DFT results

We ran PET-OMat-S (machine-learned potential) on Cd4La3LuPd8 [R-3m] and found that its elastic stiffness constant C44 is 24.55 GPa, its Poisson's ratio (Voigt–Reuss–Hill average) is 0.338, its longitudinal sound velocity v_l (polycrystalline) is 3.376 km/s, its polycrystalline transverse sound velocity is 1.670 km/s and its Debye temperature from elastic constants is 200.4 K.
When Zr₂MoGe₂ [P4/mbm] is calculated with PET-OMAD-S (machine-learned potential), the elastic stiffness constant C44 is 110.7 GPa, the Poisson's ratio (Voigt–Reuss–Hill average) is 0.241, the longitudinal sound velocity v_l (polycrystalline) is 5.924 km/s, the polycrystalline transverse sound velocity is 3.461 km/s and the Debye temperature from elastic constants is 441.4 K.
When TiIrGa₅ [P4/mmm] is calculated with PET-OMat-S (machine-learned potential), the elastic stiffness constant C44 is 41.36 GPa, the Poisson's ratio (Voigt–Reuss–Hill average) is 0.338, the longitudinal sound velocity v_l (polycrystalline) is 4.291 km/s, the polycrystalline transverse sound velocity is 2.125 km/s and the Debye temperature from elastic constants is 277.7 K.
We ran PET-MAD-S 1.6 (machine-learned potential) on Sc₂AuIn [P4/mmm] and found that its elastic stiffness constant C44 is 45.51 GPa, its Poisson's ratio (Voigt–Reuss–Hill average) is 0.318, its longitudinal sound velocity v_l (polycrystalline) is 3.837 km/s, its polycrystalline transverse sound velocity is 1.981 km/s and its Debye temperature from elastic constants is 239.5 K.
We ran MACE-MPA-0 (machine-learned potential) on In₅Ga₂Sb₇ [R3m] and found that its elastic stiffness constant C44 is 16.28 GPa, its Poisson's ratio (Voigt–Reuss–Hill average) is 0.306, its Vickers hardness H_V from an empirical formula is 2.873 GPa, its longitudinal sound velocity v_l (polycrystalline) is 3.546 km/s, its polycrystalline transverse sound velocity is 1.875 km/s and its Debye temperature from elastic constants is 192.0 K.
When W₆AgSe₈ [R3̄] (at the lattice parameters of Cr₆AgSe₈) is calculated with SevenNet-l3i5 (machine-learned potential), the elastic stiffness constant C44 is 25.06 GPa, the Poisson's ratio (Voigt–Reuss–Hill average) is 0.408, the longitudinal sound velocity v_l (polycrystalline) is 3.390 km/s, the polycrystalline transverse sound velocity is 1.337 km/s and the Debye temperature from elastic constants is 169.6 K.
When MgIn₂SiSe₆ [R3̄] is calculated with SevenNet-l3i5 (machine-learned potential), the elastic stiffness constant C44 is 15.62 GPa, the Poisson's ratio (Voigt–Reuss–Hill average) is 0.311, the longitudinal sound velocity v_l (polycrystalline) is 3.742 km/s, the polycrystalline transverse sound velocity is 1.958 km/s and the Debye temperature from elastic constants is 225.8 K.
We ran SevenNet-0 (machine-learned potential) on Hf₃WO₈ [P4̄m2] and found that its elastic stiffness constant C44 is 14.77 GPa and its Poisson's ratio (Voigt–Reuss–Hill average) is 0.356.
When B₄NP₂As [P3m1] is calculated with PET-MAD-S 1.6 (machine-learned potential), the elastic stiffness constant C44 is 123.7 GPa, the Poisson's ratio (Voigt–Reuss–Hill average) is 0.232, the Vickers hardness H_V from an empirical formula is 16.78 GPa, the longitudinal sound velocity v_l (polycrystalline) is 9.237 km/s, the polycrystalline transverse sound velocity is 5.458 km/s and the Debye temperature from elastic constants is 814.4 K.
Experimentally, HfNi2Sn (Fm-3m) has a Debye temperature of 280 K (calorimetric, low-temperature specific heat). We ran LDA on full-Heusler HfNi2Sn [Fm-3m] and found that its elastic stiffness constant C44 is 85.69 GPa, its Poisson's ratio (Voigt–Reuss–Hill average) is 0.361, its longitudinal sound velocity v_l (polycrystalline) is 4.681 km/s, its polycrystalline transverse sound velocity is 2.183 km/s and its Debye temperature from elastic constants is 300.5 K.
When La2SnBr2 [R-3m] is calculated with PET-OMat-S+D3(BJ) (machine-learned potential), the elastic stiffness constant C44 is 10.51 GPa and the Poisson's ratio (Voigt–Reuss–Hill average) is 0.274.
When SrPdAl₃ [I4mm] is calculated with PET-OMat-S (machine-learned potential), the elastic stiffness constant C44 is 36.92 GPa, the Poisson's ratio (Voigt–Reuss–Hill average) is 0.301, the longitudinal sound velocity v_l (polycrystalline) is 5.008 km/s, the polycrystalline transverse sound velocity is 2.670 km/s and the Debye temperature from elastic constants is 320.9 K.
When Zr2Au4Cd3 [P-3m1] is calculated with PET-MAD-S 1.6 (machine-learned potential), the elastic stiffness constant C44 is 18.38 GPa, the Poisson's ratio (Voigt–Reuss–Hill average) is 0.402, the longitudinal sound velocity v_l (polycrystalline) is 3.303 km/s, the polycrystalline transverse sound velocity is 1.340 km/s and the Debye temperature from elastic constants is 167.9 K.
We ran MACE-MPA-0 (machine-learned potential) on RhCo₆Pt [P4/mmm] and found that its elastic stiffness constant C44 is 138.6 GPa, its Poisson's ratio (Voigt–Reuss–Hill average) is 0.270, its longitudinal sound velocity v_l (polycrystalline) is 5.616 km/s, its polycrystalline transverse sound velocity is 3.155 km/s and its Debye temperature from elastic constants is 454.8 K.
When Mg₃IrAu₂ [P4/mmm] is calculated with PET-OMat-S (machine-learned potential), the elastic stiffness constant C44 is 58.15 GPa, the Poisson's ratio (Voigt–Reuss–Hill average) is 0.302, the longitudinal sound velocity v_l (polycrystalline) is 3.753 km/s, the polycrystalline transverse sound velocity is 1.998 km/s and the Debye temperature from elastic constants is 258.6 K.
We ran PET-OMat-S (machine-learned potential) on ZrCd2 [I41/amd] and found that its elastic stiffness constant C44 is 43.28 GPa, its Poisson's ratio (Voigt–Reuss–Hill average) is 0.329, its longitudinal sound velocity v_l (polycrystalline) is 3.930 km/s, its polycrystalline transverse sound velocity is 1.983 km/s and its Debye temperature from elastic constants is 236.9 K.
We ran MACE-MPA-0 (machine-learned potential) on Pt2AuAl [P4/mmm] and found that its elastic stiffness constant C44 is 45.15 GPa, its Poisson's ratio (Voigt–Reuss–Hill average) is 0.381, its longitudinal sound velocity v_l (polycrystalline) is 3.818 km/s, its polycrystalline transverse sound velocity is 1.676 km/s and its Debye temperature from elastic constants is 225.3 K.
When CrCoPd₆ [P4/mmm] is calculated with PET-OMat-S (machine-learned potential) (remark: not the ground state), the elastic stiffness constant C44 is 93.26 GPa, the Poisson's ratio (Voigt–Reuss–Hill average) is 0.256, the longitudinal sound velocity v_l (polycrystalline) is 4.319 km/s, the polycrystalline transverse sound velocity is 2.473 km/s and the Debye temperature from elastic constants is 335.2 K.
When Na₂ZrSeO₆ [R3̄] (at the lattice parameters of Na₂ZrTeO₆) is calculated with MACE-MPA-0 (machine-learned potential), the elastic stiffness constant C44 is 47.88 GPa, the Poisson's ratio (Voigt–Reuss–Hill average) is 0.258, the longitudinal sound velocity v_l (polycrystalline) is 6.192 km/s, the polycrystalline transverse sound velocity is 3.536 km/s and the Debye temperature from elastic constants is 503.7 K.
When TiCoIrAl [P4₂22] is calculated with MACE-MPA-0 (machine-learned potential), the elastic stiffness constant C44 is 108.7 GPa, the Poisson's ratio (Voigt–Reuss–Hill average) is 0.352, the longitudinal sound velocity v_l (polycrystalline) is 5.386 km/s, the polycrystalline transverse sound velocity is 2.576 km/s and the Debye temperature from elastic constants is 361.3 K.
When ZrAgSi [I4/mmm] is calculated with MACE-MPA-0 (machine-learned potential), the elastic stiffness constant C44 is 55.99 GPa, the Poisson's ratio (Voigt–Reuss–Hill average) is 0.270, the longitudinal sound velocity v_l (polycrystalline) is 5.392 km/s, the polycrystalline transverse sound velocity is 3.026 km/s and the Debye temperature from elastic constants is 383.3 K.
When Fe₆BSi₂ [P6̄2m] is calculated with PET-OMat-S (machine-learned potential), the elastic stiffness constant C44 is 118.3 GPa, the Poisson's ratio (Voigt–Reuss–Hill average) is 0.303, the longitudinal sound velocity v_l (polycrystalline) is 6.603 km/s, the polycrystalline transverse sound velocity is 3.508 km/s and the Debye temperature from elastic constants is 529.6 K.
We ran PBEsol on MgZrZn [P4/nmm] and found that its elastic stiffness constant C44 is 56.51 GPa.
We ran SevenNet-0 (machine-learned potential) on DyInSe₂ [R3̄m] and found that its elastic stiffness constant C44 is 19.26 GPa, its Poisson's ratio (Voigt–Reuss–Hill average) is 0.289, its longitudinal sound velocity v_l (polycrystalline) is 3.210 km/s, its polycrystalline transverse sound velocity is 1.749 km/s and its Debye temperature from elastic constants is 189.3 K.
We ran GFN1-xTB (tight binding) on ordered GaAs₀.₇₅Sb₀.₂₅ [P4̄m2] and found that its elastic stiffness constant C44 is 30.98 GPa, its Poisson's ratio (Voigt–Reuss–Hill average) is 0.317, its Vickers hardness H_V from an empirical formula is 3.565 GPa, its longitudinal sound velocity v_l (polycrystalline) is 4.149 km/s, its polycrystalline transverse sound velocity is 2.146 km/s and its Debye temperature from elastic constants is 243.6 K.
In experiments on CsFe2As2 (I4/mmm), the Debye temperature is 275 K (ThCr2Si2-type tetragonal, single crystal, calorimetric, specific heat). When CsFe₂As₂ [I4/mmm] is calculated with r2SCAN (remark: doubtful), the elastic stiffness constant C44 is 26.88 GPa, the Poisson's ratio (Voigt–Reuss–Hill average) is 0.295, the longitudinal sound velocity v_l (polycrystalline) is 3.681 km/s, the polycrystalline transverse sound velocity is 1.986 km/s and the Debye temperature from elastic constants is 236.9 K.
We ran HSE06 on Ti2GaAl3 [R-3m] and found that its elastic stiffness constant C44 is 103.3 GPa, its Poisson's ratio (Voigt–Reuss–Hill average) is 0.171, its longitudinal sound velocity v_l (polycrystalline) is 7.709 km/s, its polycrystalline transverse sound velocity is 4.857 km/s and its Debye temperature from elastic constants is 637.1 K.
When Al₃Y₃AgCuCd [P6̄] is calculated with PET-MAD-S 1.6 (machine-learned potential), the elastic stiffness constant C44 is 57.81 GPa, the Poisson's ratio (Voigt–Reuss–Hill average) is 0.277, the longitudinal sound velocity v_l (polycrystalline) is 4.672 km/s, the polycrystalline transverse sound velocity is 2.597 km/s and the Debye temperature from elastic constants is 311.4 K.
When Mg₄Rh₂CoAu [R3̄m] is calculated with SevenNet-0 (machine-learned potential), the elastic stiffness constant C44 is 20.29 GPa, the Poisson's ratio (Voigt–Reuss–Hill average) is 0.378, the longitudinal sound velocity v_l (polycrystalline) is 4.112 km/s, the polycrystalline transverse sound velocity is 1.821 km/s and the Debye temperature from elastic constants is 245.7 K.
When ScB₄Sb₅ [I4̄] is calculated with PET-MAD-S 1.6+D3(BJ) (machine-learned potential), the elastic stiffness constant C44 is 30.09 GPa, the Poisson's ratio (Voigt–Reuss–Hill average) is 0.366, the longitudinal sound velocity v_l (polycrystalline) is 4.363 km/s, the polycrystalline transverse sound velocity is 2.004 km/s and the Debye temperature from elastic constants is 244.6 K.
We ran MACE-MPA-0 (machine-learned potential) on ZrNb₃Mo₃Al [R3] and found that its elastic stiffness constant C44 is 76.75 GPa, its Poisson's ratio (Voigt–Reuss–Hill average) is 0.353, its longitudinal sound velocity v_l (polycrystalline) is 5.401 km/s, its polycrystalline transverse sound velocity is 2.573 km/s and its Debye temperature from elastic constants is 333.1 K.
When GaSb (F-43m) is measured, the microindentation hardness is 469 kgf/mm², the longitudinal speed of sound is 4.26 km/s (298 K) and the transverse speed of sound is 2.52 km/s. When GaSb (sphalerite, F-43m) is measured, the Poisson's ratio is 0.3. When GaSb (zincblende, F-43m) is measured, the Debye temperature is 266 K (300 K). We ran PET-MAD-S 1.6 (machine-learned potential) on wurtzite GaSb [P63mc] and found that its elastic stiffness constant C44 is 26.11 GPa, its Poisson's ratio (Voigt–Reuss–Hill average) is 0.237, its Vickers hardness H_V from an empirical formula is 4.740 GPa, its longitudinal sound velocity v_l (polycrystalline) is 4.072 km/s, its polycrystalline transverse sound velocity is 2.389 km/s and its Debye temperature from elastic constants is 256.9 K.